C3H10NI (P21/m): calculated and measured properties

Volume
- calculated, r2SCAN+rVV10: 10.02 Å³/atom
- measured: 10.52 Å³/atom (93 K, diffraction)